| Crystal | Space group | System | observed | Theory | Remark | Result |
|---|---|---|---|---|---|---|
| rutile TiO₂ | No. 136 | external pressure of 7.5 GPa | TiO2 (rutile, P42/mnm) at ambient pressure: static permittivity = 173 (single crystal, along the principal crystal axis) | GGA-PBE | doubtful | εs 296.9 |
| SnGe2Se3 | P-3m1 | - | - | GGA-PBE | - | atomic volume 24.3 Å^3/atom |
| L12 Ag₃Au | No. 221 | at the lattice parameters of Ag₃In | - | GGA-PBEsol | doubtful | average Fermi velocity 10.49 10⁵ m/s |
| BiSbSe₂Te | No. 160 | +2.4% equibiaxial strain in (0001) | unstrained BiSbSe2Te (alloy, R-3m): band gap = 0.26 eV (5 K, onset of infrared transmittance) | GW (G₀W₀@PBE) | - | calculated bandgap 0.51 eV |
| Sc3Mn2Cu4Si6 | Immm | - | - | GGA-PBE | - | maximum spin magnetic moment on a single atom 2.930 μ_B |
| MnCoB₂ | No. 11 | - | Co0.5Mn0.5B (alloy, Pnma): saturation moment per atom = 0.4245 μB (VSM) | GGA-PBE | - | magnetic moment per atom 0.49 μ_B/atom |
| LiSr₂InSb₂ | No. 31 | - | - | GGA-PBE | doubtful | DOS within ~0.4 eV of EF 0.306 states/eV per atom |
| HfZrO₄ | No. 7 | -0.5% equibiaxial strain in (010) | - | vdW-DF2 | - | atomic volume 12.4 Å^3/atom |
| SnGe₇ | No. 25 | - | - | GFN1-xTB (tight binding) | - | atomic volume 25.2 Å^3/atom |
| HfZrSeS₃O₂ | - | free-standing 2D crystal | - | GGA-PBEsol | doubtful | ionisation energy 5.16 eV |
| Cu15Al4 | P4/mmm | +1.5% biaxial strain in the (001) plane | - | DFT-LDA | - | atomic volume 11.9 Å^3/atom |
| KMgNiO6I | P312 | +1.2% biaxial strain in the (0001) plane | - | r²SCAN | - | maximum spin magnetic moment on a single atom 1.652 μ_B; total energy per atom referenced to zero strain 3.167 meV per atom; average in-plane stress (tensile positive) 3.076 GPa |